Calculations on cubic CaMoO3 (at a pressure of 12 GPa) with DFT (PBE) yield an a of 3.883 Å, a crystallographic density Dx of 5.220 g/cm³, a mean NN distance of 2.102 Å, a shortest Mo–neighbor distance in the first coordination shell of 1.941 Å, a longest Mo bond length in the first coordination shell of 1.941 Å and a relative change in volume ΔV/V0 of -5.491 %. When CaMoO3 (perovskite type, Pnma) at ambient pressure is measured, the density is 5.171 g/cm³ (X-ray cell volume).
Calculations on Ir3NiSi4 (R3, #146) with DFT (PBE) yield an average volume per atom of 13.1 Å³ per atom.
Calculations on cubic zinc sulfide (+3% biaxial strain in (001), no Poisson relaxation) with PET-OMat-S (machine-learned potential) (remark: without LO-TO splitting) yield a highest phonon wavenumber at q = 0 (without LO–TO splitting) of 232 1/cm. In experiments on unstrained ZnS (F-43m), the highest zone-centre phonon is 278 cm⁻¹ (at 16 K, by Raman scattering).
Calculations on Ga6AlInP8 (Pm) with DFT (PBE) yield a shortest In–neighbor distance in the first coordination shell of 2.505 Å and a longest In bond length in the first coordination shell of 2.541 Å.
Calculations on Ba3O2Te (I4/mmm, #139) with DFT (PBEsol) yield a formation energy per atom of -1.91 eV atom⁻¹.
Calculations on Sc2PCl (Fmmm, #69) (at a pressure of 3 GPa) with WC yield a DOS near EF (about ±0.2 eV) of 0.681 states/eV per atom.
Calculations on AlBNSb (R3m) (on the lattice of AlBNAs) with PBE+SOC yield a DOS near EF (about ±0.2 eV) of 0.138 states/eV per atom.
With DFT (PBE), we obtain for CuFeC2O6 (R-3, #148) ((0001) biaxial strain, ε = -2.25%) an average volume per atom of 9.6 Å³ per atom.
Calculations on ordered Sr0.5Ca0.5O (R-3m, #166) with SCAN yield a calculated band gap of 3.91 eV.
Calculations on ReFeAs (P-62m, #189) with DFT (PBEsol) yield a calculated band gap of 0.00 eV.
With PET-OMAD-S (machine-learned potential), we obtain for Sn3N4 (P31c) an average volume per atom of 16.9 Å³ per atom.
With PET-OMat-S (machine-learned potential), we obtain for MgLa2P2Te (P-6m2, #187) a formation energy per atom of -1.07 eV atom⁻¹.
With DFT (PBEsol), we obtain for ordered Zn0.5Hg0.5S (P-4m2, #115) a crystallographic density Dx of 6.185 g/cm³, a mean NN distance of 2.387 Å, an a of 3.947 Å, a unit cell dimension c of 5.689 Å and an average Zn-site bond length (4 nearest neighbors) of 2.339 Å.
With DFT (PBEsol), we obtain for Cr3B4 (Immm) (+4.5% biaxial strain in the (100) plane) a DOS near EF (about ±0.2 eV) of 0.704 states/eV per atom, an energy relative to the unstrained structure of 60.71 meV atom⁻¹ and a mean in-plane stress σ∥ (positive = tensile) of 26.70 GPa.
With rSCAN, we obtain for B3AlP3As (P3m1, #156) (remark: doubtful: the gap is so narrow that the bands may be inverted) a me* of 0.40 m0.
Calculations on Mg3ZnF8 (Immm) with DFT (PBEsol) yield a crystallographic density Dx of 3.620 g/cm³, a mean NN distance of 1.992 Å, an a of 6.570 Å, a b-axis length of 6.586 Å and a unit cell dimension c of 12.31 Å.
Calculations on CoPd (P-6m2, #187) (uniaxially strained by -1.2% along [11-20]) with RPBE yield a DOS near EF (about ±0.2 eV) of 0.980 states/eV per atom, a Fermi-surface average of vF of 3.436 10⁵ m/s, a spin polarization near the Fermi level of -72.86 % and a maximum spin magnetic moment on a single atom of 1.959 Bohr magnetons. Measurements on unstrained CoPd (alloy, Fm-3m) find an ordered moment of 2 μB (for Co, neutron diffuse scattering).
With DFT (r2SCAN), we obtain for GdCuPb (P6_3/mmc, #194) (remark: doubtful) a DOS near EF (about ±0.2 eV) of 0.288 states/eV per atom and a spin polarization near the Fermi level of 10.63 %.
With DFT (PBE), we obtain for MgAl2 (P-3m1, #164) a DOS near EF (about ±0.2 eV) of 0.361 states/eV per atom and a Fermi-surface average of vF of 11.58 10⁵ m/s.
With GFN1-xTB (tight binding), we obtain for Mo4S3Se4Te (Pm, #6) (uniaxially strained by -1% along [010]) (remark: doubtful: it relaxed to a cell whose proportions differ from the given one's by over 8%) an average volume per atom of 19.0 Å³ per atom.
Calculations on ordered Sn0.25Si0.75O2 (P-4m2, #115) with rigid-ion Morse (force field) (remark: without LO-TO splitting) yield a highest phonon wavenumber at q = 0 (without LO–TO splitting) of 1081 1/cm.
With r2SCAN+D3(BJ), we obtain for Rb4GaVF12 (P-3m1, #164) (uniaxially strained by -3% along [0001]) (remark: doubtful) a hole effective mass (harmonic mean over directions) of 6.631 m0.
Calculations on Ba2SrTi3O9 (Pm, #6) ((001) biaxial strain, ε = +1.6%) with DFT (PBE) yield an average volume per atom of 13.2 Å³ per atom.
Calculations on Pb2Bi2O5 (P2_1/c, #14) with MACE-MPA-0 (machine-learned potential) yield a softest optical mode frequency at q = 0 (negative if unstable) of -82.99 1/cm.
Calculations on Pd3Bi2Se2 (C2/m) (+1% biaxial strain in the (100) plane) with DFT (PBE) yield a longest Se bond length in the first coordination shell of 2.487 Å and a lattice strain Δd/d0 of the (100) planes of -1.155 %.
Calculations on cobalt monosilicide (Pm-3m, #221) (constrained to the OsSi lattice) with DFT (PBEsol) (remark: without LO-TO splitting) yield a highest phonon wavenumber at q = 0 (without LO–TO splitting) of 133 1/cm. As measured, unstrained CoSi (B20 cubic, P213) has a highest zone-centre phonon of 423.4 cm⁻¹ (single crystal, 40 K, inelastic neutron scattering).
Calculations on PbSi7C8 (Pm, #6) with GFN1-xTB (tight binding) yield a calculated smallest direct gap of 2.006 eV.
With DFT (PBEsol), we obtain for TaNbCo4 (F-43m) (-1% uniaxial strain along [001]) a net spin moment of 0.11 μB/atom.
Calculations on Ta3SbO10 (Pmm2) with HSE06@PBE yield a calculated band gap of 3.21 eV.
With PET-OMat-S (machine-learned potential), we obtain for TiNb3O8 (Immm, #71) (at a pressure of 4 GPa) an average volume per atom of 11.7 Å³ per atom.
Calculations on L21 MgNi2Sn with DFT (r2SCAN) yield a c44 of 88.17 GPa, a Poisson's ratio νH in the Hill approximation of 0.315, an aggregate compressional wave velocity VP of 5.171 km/s, a shear sound speed (polycrystalline) of 2.687 km/s and a Debye temperature (elastic) of 369.2 K.
With DFT (PBE), we obtain for marcasite-type OsAs2 a Debye temperature (elastic) of 421.5 K.